Compound; Space group; Case; Method; Remark; Result; lab value
orthorhombic indium vanadium oxide (InVO4); Cmcm; -; r2SCANh; -; net magnetic moment μ 0.0 μB per atom; -
triclinic Ca4Ge4O11; P1; -; the Bethe-Salpeter equation (on r2SCAN's bands); -; "BSE binding energy of the lowest singlet exciton 0.443 eV; exciton singlet–triplet splitting 205.6 meV; polarization-maximized oscillator strength of the lowest bright excitonic transition 3.9 per nm³; first bright exciton's total oscillator strength 1.29 per nm³; energy of the first non-dark singlet exciton relative to the lowest singlet 0.000 meV; splitting between the lowest singlet and the lowest bright exciton 0.000 meV"; -
PbLa2Te4; I-42d; -; HSE06, of the electrons alone, at long wavelengths; -; "optical birefringence 0.096; refraction index 3.461"; -
tetragonal Ta-Ir compound TaIr8; I4/mmm; -; phonons alone in PBEsol, at 300 K, with spin-orbit coupling; -; "intrinsic (phonon-limited) resistivity ρe-ph at T = 300 K with spin-orbit coupling (SOC) 22.13 μΩ cm; electron mean free path at 300 K including spin-orbit coupling 4.9 nm"; -
triclinic Al17O21N3; P1; -; hybrid DFT (HSE06); -; "calculated Eg (direct) 5.93 eV; ρ_calc 3.72 g/cm3; signed distance to the hull of all other phases (positive above) 50 meV atom⁻¹"; -
monoclinic strontium gallium tantalum oxide (SrGaTaO5); C2/c; -; r2SCANh; without LO-TO splitting; maximum zone-center phonon frequency (no LO-TO splitting) 926 1/cm; -
monoclinic Sr-Ag-Al compound Sr2Ag3Al; Cm; -; DFT (r2SCAN); -; "ξ0 (clean limit) 2169 nm; r2SCAN London penetration depth λL in the clean limit 76 nm; r2SCAN-calculated λ × mean-squared phonon energy 84 meV²; r2SCAN logarithmically averaged phonon energy ħω_log 10.2 meV"; -
AgSnF6; P-1; -; DFT-PBEsol; -; volume per atom 15 Å3/atom; volume 14.73 Å³/atom (diffraction)
Cd3BeS4; I-42m; temperature: 300, grain: 20, mass of: Be, mass: 112.4; Boltzmann equation in r2SCAN, with Be's mass set to 112.4; -; "relative coherence contribution to the lattice thermal conductivity at 300 K (BTE, r2SCAN, one element's mass changed) 1.20 %; four-phonon scattering fraction for heat-carrying modes at 300 K from the Boltzmann transport equation with r2SCAN and an altered atomic mass for one element 17.1 %; phonon MFP at 50% κL accumulation at 300 K from the r2SCAN BTE with the atomic mass of one element modified 126.2 nm; lattice thermal conductivity along the a axis at 300 K from the Boltzmann transport equation in r2SCAN with the atomic mass of one element changed 8.94 W/m-K; b-axis lattice thermal conductivity at 300 K (BTE, r2SCAN) with the atomic mass of one element changed 8.94 W/m-K; κL along c at 300 K (r2SCAN BTE, mass of one atomic species changed) 8.22 W/m-K"; -
tetragonal Co-Pt compound CoPt8; I4/mmm; -; DFT (r2SCAN); -; volume per atom 15 Å3/atom; -
orthorhombic Sr2Si; Pnma; -; DFT (r2SCAN); -; κL along the highest-κ direction at 300 K (r2SCAN, BTE) 1.65 W/m-K; -
trigonal Sc2HCl2; P-3m1; -; DFT (r2SCAN); the magnetic order is undecided; net magnetic moment μ 0.1 μB per atom; -
orthorhombic barium iridium oxide (Ba2IrO5); Pnma; (001) face; DFT (r2SCAN); -; γ_surf 0.5 J m⁻²; -
orthorhombic silver zinc gallium telluride (AgZnGaTe3); C2221; -; G0W0 with spin-orbit coupling; -; calculated band gap Eg 1.4 eV; -
orthorhombic Ru-Rh compound Ru3Rh5; Pmm2; -; DFT (r2SCAN); -; "ρ_calc 12.44 g/cm3; signed distance to the hull of all other phases (positive above) 19 meV atom⁻¹; atomization energy per atom 5.73 eV atom⁻¹; D(EF) 1.12 per eV per atom"; -
rhombohedral zinc indium gallium oxide (ZnInGaO4); R3m; -; r2SCANh; -; calculated band gap Eg 2.7 eV; ZnInGaO4 (phase not stated): band gap 3.4 eV